Calculated properties

crystal  symmetry  case  method  remark  result  measured
Pd4Se7S  P3m1, #156  -  PET-OMat-S (machine-learned potential)  doubtful: it includes the strain energy of another functional's geometry  ΔHf -0.27 eV per atom  -
AlGaScN3  I4mm, #107  at 5 GPa  DFT (PBEsol)  -  lowest zone-centre optic mode frequency (negative when imaginary) 150.3 1/cm; average lattice thermal conductivity at room temperature 8.168 W/mK; phonon thermal conductivity perpendicular to the c-axis at room temperature 9.345 W/mK; κL along the c axis at room temperature 5.815 W/mK; direction-averaged lattice contribution to the thermal conductivity at room temperature with every element isotopically pure 8.185 W/mK  -
Bi2SSeTe  P21/m, #11  -  evGW0@r²SCAN  -  theoretical energy band gap 0.75 eV  -
Zr3O  R-3c  -  DFT (PBEsol)  -  density of states N(E) averaged over approximately EF ± 0.2 eV 0.441 states/eV per atom  -
ZnS  P3m1  +2.4% biaxial strain in the (0001) plane  DFT (PBEsol)  -  average volume per atom 19.9 Å^3/atom  unstrained ZnS (16-layer polytype, P63mc): volume 19.78 Å³/atom (diffraction)
Sn2SiGe3  Cm, #8  -  r²SCAN-L  doubtful: it includes the strain energy of another functional's geometry  ΔHf 0.06 eV per atom  -
In3Rh2  P-3m1, #164  -  DFT (PBEsol)  without LO-TO splitting  highest Γ-point phonon frequency 200 1/cm  -
TaSiCSn  R3m, #160  -  DFT (r2SCAN)  -  density of states N(E) averaged over approximately EF ± 0.2 eV 0.666 states/eV per atom; ⟨vF⟩ 3.516 10⁵ m/s  -
orthorhombic antimony selenide  Pnma, #62  +1% uniaxial strain along [001]  r²SCAN+D3(BJ)  -  average volume per atom 27.8 Å^3/atom  unstrained Sb2Se3 (Pnma): volume 27.09 Å³/atom (diffraction)
ThSrCl6  R-3, #148  -  hybrid DFT (HSE06)  -  ΔHf -2.46 eV per atom  -
La4Se3O4  Amm2, #38  -0.8% biaxial strain in the (010) plane  DFT (r2SCAN)  doubtful: the k-mesh, or the interpolation on it, may be too coarse  ε(0) 28.7  -
Ba3MgO  Pm-3m  -  SOGGA  -  average volume per atom 32.9 Å^3/atom  -
Fr2NbSeCl5  I4mm  -  hybrid DFT (HSE06)  -  ρ 4.175 g/cm³; average distance from each atom to its closest neighbor 2.722 angstrom; cell length a 7.623 angstrom; c 10.89 angstrom; mean first-shell distance ⟨R⟩ for the Cl site 2.447 angstrom  -
BNbO4  F-43m, #216  +2% biaxial strain in the (001) plane  DFT (r2SCAN)  -  average volume per atom 18.5 Å^3/atom  unstrained BNbO4 (I41/amd): volume 8.81 Å³/atom (diffraction)
CdSrCs2Cl6  Fm-3m, #225  -0.8% biaxial strain in the (110) plane  PBEsol+D3  -  energy difference ΔE with respect to the unstrained lattice 0.679 meV atom⁻¹; ⟨σ∥⟩ (tension positive) -0.456 GPa  -
Ni2CuAl  P4/mmm  -  hybrid DFT (HSE06)  -  density of states N(E) averaged over approximately EF ± 0.2 eV 0.174 states/eV per atom; ⟨vF⟩ 6.374 10⁵ m/s  -